Compound  Symmetry  System  Method  Remark  Result  experimental value
monoclinic S7 Se1 Sn2 Zr2  Pm, #6  -  vdW-DF2  -  calculated lowest direct bandgap 0.193 eV  -
tetragonal B4 C1 O4 (110)  I-4, #82  8.1 Å thick film  HISS  -  calculated lowest direct bandgap 7.225 eV  -
rhombohedral magnesium diiodide  R-3m, #166  -  HSE06+D3  -  calculated lowest direct bandgap 4.798 eV  -
tetragonal O1 Te1 Zr1  P4/nmm, #129  nanosheet, 1-layer slab  HSE06+D3  -  calculated lowest direct bandgap 1.679 eV; hole conductivity effective mass (directional harmonic mean) 0.300 m0  -
monoclinic zirconium(IV) oxide  C2/m, #12  -  HISS+SOC  -  calculated lowest direct bandgap 7.065 eV  ZrO2 (monoclinic, P21/c): smallest direct gap 5.3 eV (electron energy loss spectroscopy)
Sn2SSe3  Pmn21  -  HSEsol  -  calculated lowest direct bandgap 1.381 eV; hole conductivity effective mass (directional harmonic mean) 0.458 m0  -
tetragonal Mg1 N2 Zr1 (101)  I4_1/amd, #141  16.0 Å thick film  r2SCAN+SOC  -  calculated lowest direct bandgap 1.402 eV  -
monoclinic Ga1 In5 Sb6 (100)  C2, #5  13.7 Å thick film  HISS+SOC  -  calculated lowest direct bandgap 1.098 eV  -
orthorhombic Pb5 Se3 Te2  Immm, #71  -  HISS+SOC  -  calculated lowest direct bandgap 0.180 eV  -
TlInTiF6  Cm  -  HSE06  -  calculated lowest direct bandgap 4.191 eV  -
Sn2HfSiO6  R3  sheet, 3 layers  HSE06  -  calculated lowest direct bandgap 3.960 eV  -
trigonal Pb2 Se1 Sn1 Te2  P3m1, #156  -  HSE06  -  calculated lowest direct bandgap 0.708 eV  -
rhombohedral Cd2 In2 O5  R3m, #160  -  PBEsol  doubtful: the gap is so narrow that the bands may be crossed or inverted  calculated lowest direct bandgap 0.126 eV  -
SiSb2Te4  R-3m  -  HSE06  -  calculated lowest direct bandgap 0.532 eV; hole conductivity effective mass (directional harmonic mean) 0.089 m0  -
monoclinic Cd1 Cl4 K2 (100)  C2/m, #12  11.5 Å thick film  r2SCAN+D3(BJ)  -  calculated lowest direct bandgap 4.641 eV  -
monoclinic In3 La2 Te6 Y1 (010)  C2/m, #12  13.3 Å thick film  PBEsol  -  calculated lowest direct bandgap 0.617 eV  -
trigonal Al1 B1 N1 P1 (11-20)  P3m1, #156  6.3 Å thick film  TPSS  -  calculated lowest direct bandgap 1.969 eV  -
monoclinic Be1 Cl3 Cs1 (110)  C2/m, #12  14.0 Å thick film  HSE12  -  calculated lowest direct bandgap 6.923 eV  -
In2Ga2PSb3  P3m1  (11-20) surface, 4.3 Å film  HISS+SOC  -  calculated lowest direct bandgap 2.161 eV  -
Cd4ZnS5  R3m  (11-20) surface, 8.1 Å film  HSE06  -  calculated lowest direct bandgap 2.761 eV  -
orthorhombic Br3 Cl1 Pd1 Tl2 (010)  Amm2, #38  10.1 Å thick film  HISS  -  calculated lowest direct bandgap 2.858 eV  -
triclinic Ga1 Se2  P-1, #2  nanosheet, 1-layer slab  rVV10  -  calculated lowest direct bandgap 0.683 eV  -
HfPt2S2Se4  C2/m  -  GLLB-SC  -  calculated lowest direct bandgap 1.590 eV  -
cubic potassium astatide  Fm-3m, #225  -  HSE06  -  calculated lowest direct bandgap 3.848 eV  -